Computed values

crystal; space group; system; functional; remark; result; lab value
GaAl2N3; Cm; -; HSE06@PBE; -; "calculated widest gap near the Fermi level 4.470 eV; calculated gap between filled and empty levels 4.470 eV"; GaAl2N3 (alloy, P63mc): band gap = 4.87 eV (film, optical transmittance and reflectance)
ordered W₀.₂₅Mo₀.₇₅Se₂; Pmm2, orthorhombic; -; PBE0; -; "calculated widest gap near the Fermi level 1.979 eV; calculated gap between filled and empty levels 1.979 eV"; -
ordered AlP₀.₂₅As₀.₇₅; Amm2, orthorhombic; neutral arsenic vacancy (V_As) (site 2 of 2), 32-atom cell; HSE; -; "calculated widest gap near the Fermi level 1.213 eV; calculated gap between filled and empty levels 0.000 eV"; -
β-BiI; -; selenium substitutional on iodine (Se_I) (site 2 of 2), 1 in 12; PBE+D3(BJ); -; "calculated widest gap near the Fermi level 0.387 eV; calculated gap between filled and empty levels 0.000 eV"; undoped BiI (C2/m): band gap = 0.09 eV (ARPES)
R-Nb₂O₅; -; -; HSE06@PBE; -; "calculated widest gap near the Fermi level 4.057 eV; calculated gap between filled and empty levels 4.057 eV"; Nb2O5 (phase not stated): band gap = 3.4 eV (n-type)
Al₆GaN₈Y; Pm, monoclinic; -; PBE0@PBE; -; "calculated widest gap near the Fermi level 4.765 eV; calculated gap between filled and empty levels 4.765 eV"; -
AlAs; I-4m2, tetragonal; under +1.5% of biaxial strain in the (001) plane; HSE06+D3(BJ); -; "calculated widest gap near the Fermi level 2.305 eV; calculated gap between filled and empty levels 2.305 eV"; unstrained AlAs (F-43m): band gap = 2.16 eV (approximate)
ordered Sn₀.₇₅Ge₀.₂₅O₂; P2, monoclinic; -; LDA; -; "calculated widest gap near the Fermi level 1.514 eV; calculated gap between filled and empty levels 1.514 eV"; -
S₄SnZr; P-3m1, trigonal; neutral sulfur on the tin site (S_Sn), 24-atom cell; LDA; -; "calculated widest gap near the Fermi level 0.535 eV; calculated gap between filled and empty levels 0.535 eV"; -
ordered RbCl₀.₅I₀.₅; P4/mmm, tetragonal; tellurium substitutional on chlorine (Te_Cl), 1 in 8; GGA-PBE; -; "calculated widest gap near the Fermi level 2.618 eV; calculated gap between filled and empty levels 0.686 eV"; -
ordered WS₁.₂₅Se₀.₇₅; Cm, monoclinic; -; PBE+D3(BJ); -; "calculated widest gap near the Fermi level 0.870 eV; calculated gap between filled and empty levels 0.870 eV"; -
MgCdZnO3; Cm; Ag substituting for Cd (site 1 of 2), 16.7% Ag; HSE; doubtful; calculated widest gap near the Fermi level 1.247 eV; -
Cu₂MgO₄; C2/c, monoclinic; -; r²SCAN; -; "calculated widest gap near the Fermi level 0.764 eV; calculated gap between filled and empty levels 0.764 eV"; -
CdMgS₄Zn₂; P3m1, trigonal; -; HSE06@PBE; -; "calculated widest gap near the Fermi level 2.581 eV; calculated gap between filled and empty levels 2.581 eV"; -
α-NaFeO2-type BiKS₂; -; neutral bismuth on the potassium site (Bi_K), 28-atom cell; HSEsol; -; "calculated widest gap near the Fermi level 1.674 eV; calculated gap between filled and empty levels 0.000 eV; net spin moment of the cell 0.000 μB; largest spin moment on one atom 0.000 μB"; BiKS2 (R-3m): optical gap = 1.55 eV (at room temperature, by diffuse reflectance, on a powder)
GaIn₅SSe₅; P3m1, trigonal; -; HSE06@PBE; -; "calculated widest gap near the Fermi level 0.908 eV; calculated gap between filled and empty levels 0.908 eV"; -
O₈SiTi₃; P-4m2, tetragonal; -; r²SCAN; -; "calculated widest gap near the Fermi level 4.035 eV; calculated gap between filled and empty levels 4.035 eV"; -
GeSb₄SnTe₈; C2/m, monoclinic; neutral antimony vacancy (V_Sb) (site 2 of 2), 42-atom cell; r²SCAN+rVV10; -; "calculated widest gap near the Fermi level 0.417 eV; calculated gap between filled and empty levels 0.000 eV"; -
BaO₆SrZr₂; Imm2, orthorhombic; fluorine substitutional on oxygen (F_O) (site 3 of 3), 16.7% F; r²SCAN; -; "calculated widest gap near the Fermi level 4.131 eV; calculated gap between filled and empty levels 0.000 eV"; -
alpha-Bi₂O₅Se; -; -; B3LYP; -; "calculated widest gap near the Fermi level 4.499 eV; calculated gap between filled and empty levels 4.499 eV"; -
PbS₂Sn; Amm2, orthorhombic; neutral sulfur vacancy (V_S) (5-fold site), 24-atom cell; LDA; -; "calculated widest gap near the Fermi level 0.325 eV; calculated gap between filled and empty levels 0.000 eV"; undoped PbS2Sn (Pnma): optical gap = 1.05 eV
rock-salt FNa; -; neutral interstitial hydrogen atom (Hᵢ), 32-atom cell; GGA-PBEsol; -; "calculated widest gap near the Fermi level 2.564 eV; calculated gap between filled and empty levels 2.170 eV"; undoped FNa (Fm-3m): band gap = 11.5 eV
BiSbSeTe₂; -; neutral antimony vacancy (V_Sb) (next to 6 Te) in a sheet, 20-atom cell; GGA-PBE; -; "calculated widest gap near the Fermi level 0.442 eV; calculated gap between filled and empty levels 0.000 eV"; -
BrCl₅Na₆; P2/m, monoclinic; lead substitutional on sodium (Pb_Na) (site 1 of 4), 1 in 12; RPBE+D3; -; "calculated widest gap near the Fermi level 3.515 eV; calculated gap between filled and empty levels 0.801 eV"; -